First-principles data

MoN (P6₃/mmc, no. 194), +1.6% uniaxial strain along [1-100] | GGA-PBEsol | cell volume per atom: 10 Å^3/atom [experimental value: unstrained MoN (P63mc): volume 10.01 Å³/atom (diffraction)]
SrCu₂O₂ (I4₁/amd, no. 141), +1% biaxial strain in the (001) plane | r²SCAN | cell volume per atom: 15 Å^3/atom
beta-GaS (P6₃/mmc, no. 194), +1.5% uniaxial strain along [11-20] | HSE06+D3 | cell volume per atom: 22 Å^3/atom [experimental value: unstrained GaS (P63/mmc): volume 21.57 Å³/atom (diffraction)]
LaTiNO2 (I212121), +3% biaxial strain in the (001) plane | PET-MAD-S 1.6 (machine-learned potential) | cell volume per atom: 13 Å^3/atom
B1 KF | DFT-LDA | cell volume per atom: 17 Å^3/atom [experimental value: volume 19.11 Å³/atom (diffraction)]
HfTaSnS6 (Cm) | rVV10 | cell volume per atom: 23 Å^3/atom
211 MAX phase Ta₂AlC | N12 | cell volume per atom: 14 Å^3/atom
Co₃AgCu₂ (P3m1, no. 156) | EAM (force field) | cell volume per atom: 13 Å^3/atom
CoNiAg₂ (P6̄m2, no. 187) | MACE-MPA-0 (machine-learned potential) | cell volume per atom: 15 Å^3/atom
PrAgAl3 (I4mm) | GGA-PBEsol | cell volume per atom: 20 Å^3/atom
Li₃SbSe₄ (I4/mmm, no. 139) | WC | cell volume per atom: 21 Å^3/atom
MgV₂O₄ (Cmcm, no. 63), spins ferromagnetic | GGA-PBEsol | cell volume per atom: 9 Å^3/atom [experimental value: MgV2O4 (Fd-3m): volume 10.66 Å³/atom (diffraction)]
In₂O₃ (P6₃mc, no. 186), at 12 GPa | GGA-PBEsol | cell volume per atom: 12 Å^3/atom [experimental value: In2O3 (R-3c) at ambient pressure: volume 12.61 Å³/atom (diffraction)]
FePd₂Al₃ (P4/mmm, no. 123) | AM05 | cell volume per atom: 13 Å^3/atom
RuZrNbN₂ (R3m, no. 160), -1% uniaxial strain along [0001] | GGA-PBEsol | cell volume per atom: 12 Å^3/atom
Rb₂AuNiF₆ (Fm3̄m, no. 225) | GGA-PBEsol | cell volume per atom: 15 Å^3/atom
Ni2Cu4SnSb7 (Pm) | MACE-MPA-0 (machine-learned potential) | cell volume per atom: 21 Å^3/atom
Sn₂GeTe₃ (C2/c, no. 15) | r²SCAN | cell volume per atom: 30 Å^3/atom
Ag₄Ru₅ (I4/mmm, no. 139) | MACE-MPA-0 (machine-learned potential) | cell volume per atom: 16 Å^3/atom
Ni5AlSe2 (I4/mmm), +0.75% biaxial strain in the (001) plane | rev-vdW-DF2 | cell volume per atom: 15 Å^3/atom
Pb₃SrTa₂S₉ (P3̄m1, no. 164) | r²SCAN | cell volume per atom: 28 Å^3/atom
Zr₂MnIr₂CuAl₂ (Fmm2, no. 42), +2.25% biaxial strain in the (100) plane | r²SCAN | cell volume per atom: 16 Å^3/atom
LaRhPdSbAs (P4/nmm, no. 129) | PET-OMat-S (machine-learned potential) | cell volume per atom: 21 Å^3/atom
CaV₂O₆ (C2/m, no. 12), -2.4% biaxial strain in the (001) plane | SevenNet-0 (machine-learned potential) (remark: doubtful: it relaxed to a cell whose proportions differ from the given one's by over 8%) | cell volume per atom: 16 Å^3/atom